ZrSiO4 (zirconium silicate) in #166 by r2SCAN+D4 => computed excess of a free layer's least direct gap over its band gap 0.00 eV, depth of a free layer's highest filled level below the vacuum's 7.87 eV, step in the vacuum level across a free layer 0.00 eV, computed excess of a free layer's band gap over the crystal's 0.33 eV, net moment of a free layer 0 μB per nm²
K2HfF6 (potassium hexafluorohafnate) in #128 by r2SCAN+rVV10 => net magnetic moment 0.00 μB/atom
TlUS3 in #62 by r2SCAN+rVV10 => volume 26.7 Å³/atom
KWOF2 in #24 by r2SCAN+rVV10 => formation energy -2.12 eV/atom
PbCO3 in R3m by r²SCAN => formation energy -1.48 eV/atom; vs expt.: PbCO3 (cerussite, Pnma): formation enthalpy = -700 kJ/mol (298 K)
Pd4As2Se7 in #1 by r²SCAN => net magnetic moment 0.00 μB/atom
Mo2O5 (molybdenum pentoxide) in #15 by r2SCAN+U => largest atomic moment 1.09 μB, magnetisation 0.00 T, size of the spin polarisation at Fermi level 0.0 %, lead of parallel spins over the best other order -5 meV per magnetic atom
ScRe4Si2 in #136 by PBEsol => net magnetic moment 0.00 μB/atom
RuP3 in Im-3 by PBE => formation energy -0.41 eV/atom
3R-silver ferrite by HSE06 => volume 12.5 Å³/atom; vs expt.: volume = 12.39 Å³/atom (diffraction)
BaZnAl in #62 by LDA => density 5.36 g/cm³, states at Fermi level 0.72 per eV per atom
Rb2MgSiS4 in #121 by r2SCAN+rVV10 => density 2.94 g/cm³, energy above competing phases 48 meV/atom, cohesive energy 3.94 eV/atom
ordered W0.5Mo0.5Se2 in #51 by HSE06 => computed least direct gap 1.68 eV; vs expt.: W0.5Mo0.5Se2 (alloy, P63/mmc): smallest direct gap = 1.6 eV (80 K, reflectance)
ZnB2P2S in #9 by r2SCANh => computed band gap 2.29 eV
BaLaCu2O5 in #123 by PBEsol (remark: the magnetic order is undecided) => net magnetic moment 0.00 μB/atom
TaFeP in #189 by r²SCAN => volume 12.8 Å³/atom
CoGe (cobalt monogermanide) in #191 by r²SCAN => formation energy -0.06 eV/atom
Ba2Fe2O5 in C2/m by r2SCAN+U => formation energy -2.33 eV/atom
TlSc(SO4)2 in P-3m1 by r²SCAN => formation energy -2.00 eV/atom
LuTaO4 (lutetium tantalate) in #4 by r²SCAN => net magnetic moment 0.00 μB/atom
P4O7 in P-1 by r2SCAN+D4 => net magnetic moment 0.00 μB/atom
Mg4Co2TiO8 in I4/mmm by r2SCAN+U => largest atomic moment 2.58 μB, magnetisation 0.00 T, lead of parallel spins over the best other order -86 meV per magnetic atom
Fe2S3 (ferric sulfide) in #81 by r²SCAN => net magnetic moment 0.00 μB/atom
Ba(NH2)2 (barium amide) in #12, gap: G0W0, wavelength: 589, thickness: 500 by r2SCAN with independent particles and G0W0's gap => electronic permittivity by independent particles 2.66
KNi2AlO6 in #8 by HSE06 => computed least direct gap 3.45 eV
La2NS in #194 by r2SCAN+rVV10 => volume 21.8 Å³/atom
Bi2CoIrSe2 in P21 by r2SCAN+rVV10 => formation energy -0.24 eV/atom
KOsSbO6 in #74 by r²SCAN (remark: the magnetic order is undecided) => net magnetic moment 0.00 μB/atom
CaFeO2 in P4/mmm by r2SCAN+U => volume 12.4 Å³/atom; vs expt.: volume = 12.69 Å³/atom (diffraction)
CsFe(SO4)2 in #147 by r2SCAN+U => volume 15.4 Å³/atom
NaP2N3F2 in R3 by HSE06 => computed least direct gap 6.00 eV, density 2.22 g/cm³
RbZn2PS in I4mm by G0W0 with the Bethe-Salpeter equation (from r2SCAN) => computed optical gap by G0W0 and the Bethe-Salpeter equation 2.89 eV, energy of the lowest direct exciton by G0W0 and the Bethe-Salpeter equation 2.93 eV, computed binding energy of the exciton that the optical gap counts 0.24 eV